1. Sr3GeO5 (I4cm): r2SCAN volumetric mass density 5.18 g/cm^3, E_hull (compound itself excluded from the hull) 24 meV per atom, cohesive energy (E_coh) 5.38 eV/atom
2. AgAu3In4Te8 (P1): r2SCAN+rVV10 (remark: 49% if the elements aren't told apart) percentage of total facet area from the dominant form in the equilibrium morphology 16 %
3. Li3BiTe3 (R-3): r2SCAN+rVV10 magnetic moment per atom 0.00 Bohr magnetons per atom
4. Sr2YTaO6 (P21/c): DD-r2SCANH with spin-orbit coupling calculated band-gap energy 6.54 eV; vs experimental value: band gap = 4.7 eV (powder, diffuse reflectance)
5. luzonite-type InGa3As4, (110) face: r2SCAN+rVV10 surface energy per unit area 0.79 J m⁻²
6. SnGeO4 (P-421m): r2SCAN+rVV10 magnetic moment per atom 0.00 Bohr magnetons per atom
7. Zn2SiSe4 (I-4): G0W0@r2SCAN (with r2SCAN's spin-orbit coupling added) calculated minimum direct band gap (G0W0+SOC) 3.06 eV, calculated offset of the smallest direct gap above the band gap in G0W0 with SOC 0.00 eV
8. AgCd2InS4 (Pmn21): r2SCAN+rVV10 V/N 24.7 Å³/atom
9. Fe3CrV4O16 (C2), neutral Fe vacancy: r2SCAN+U net magnetic moment of the vacancy supercell relative to the pristine supercell 6 μB
10. Mg4Mn5Te3O18 (P-1): r2SCAN+U volumetric mass density 4.94 g/cm^3, E_hull (compound itself excluded from the hull) 14 meV per atom
11. La2BiO5 (P21/c), (100) face: r2SCAN vacuum work function 4.30 eV
12. SnH3CPO3 (P21/c), scheme: MBD-FI, parts: layers: HSE06+MBD-FI (on r2SCAN+rVV10's structures) HSE06+MBD-FI exfoliation energy 10.7 meV Å⁻²
13. HfVO4 (C2/m), (010) surface, on: cation, u: V 0.1: r2SCAN+U with 0.1 eV on V adsorption energy E_ads of H2O on a surface metal or metalloid cation -1.12 eV, adsorption energy E_ads of NH3 on a surface metal or metalloid cation -1.22 eV, cation-site adsorption energy of H2O relative to that of NH3 0.10 eV
14. Zr3Rh4Ga8 (Fm-3m), (111) face, slab: large: r2SCAN H adsorption energy (r2SCAN) -1.17 eV, DFT-r2SCAN OH adsorption energy -2.411 eV, difference in adsorption energy (H minus OH) at the r2SCAN level 1.24 eV
15. O3-NaCrO2: r2SCAN+U rigidity modulus 92 GPa, Young's modulus 225 GPa
16. o-HfO2 (Pca21), (110) face: r2SCAN+rVV10 surface energy per unit area 2.03 J m⁻²
17. MnRh5 (Cmmm): r2SCAN formation energy per atom -0.14 eV/atom
18. Zn7Ni8CrO16 (C2/m): HSE06 maximum local magnetic moment 3.14 μB, magnetisation μ_0M 0.00 T, energy change from FM to the most stable non-FM ordering -12 meV per magnetic atom
19. Ag4Bi2O5 (Pnna): r2SCAN+rVV10 rigidity modulus 20 GPa, Young's modulus 54 GPa
20. ilmenite-type MgSnO3 (R-3): HSE06 magnetic moment per atom 0.00 Bohr magnetons per atom
21. beta-Si3N4 (P63/m): AFQMC on cohesion (against r2SCAN) auxiliary-field quantum Monte Carlo correction to the cohesive energy 0.07 eV/atom
22. NiPd2 (I4/mmm): the RPA on formation and cohesion (on r2SCAN's orbitals) ΔE_f^RPA -0.04 eV/atom, RPA atomization energy per atom 3.84 eV/atom
23. Ti3N2 (C2/m), (311) face: r2SCAN vacuum work function 3.31 eV
24. SnGeS4 (I-4): an optimally tuned hybrid (PBE-based) short-range HFX fraction α_SR (tuned) 27.2 %, Wannier function spread (tuning orbital) 2.04 Å²
25. Sr3Ta2O8 (C2/c): an optimally tuned hybrid with spin-orbit coupling calculated band-gap energy 6.61 eV
26. SiTe (Cmc21): vdW-DF3-opt2 formation energy per atom 0.03 eV/atom
27. Bi2GeO5 (Cmc21): r2SCAN+rVV10 formation energy per atom -1.59 eV/atom
28. Nb2C (Pnma), dilute Hg solute: r2SCAN ΔH_sol(Hg) 3.30 eV, enthalpy of solution of Hg at saturation 3.30 eV, Hg solute misfit volume ΔV 3.4 Å3
29. orthorhombic Bi2SiO5 (Cmc21), neutral oxygen vacancy (V_O): r2SCAN with the RPA's correction RPA-corrected oxygen vacancy formation energy 4.00 eV
30. In3BiTe (P3m1): HSE06 calculated band-gap energy 0.00 eV
31. AuHgZn2As2Br2 (Pmma): r2SCAN formation energy per atom -0.34 eV/atom
32. Sr3AlSb3 (Cmce), elements: metals: LDA (remark: another defect is cheaper) minimum anti-site pair energy 2.79 eV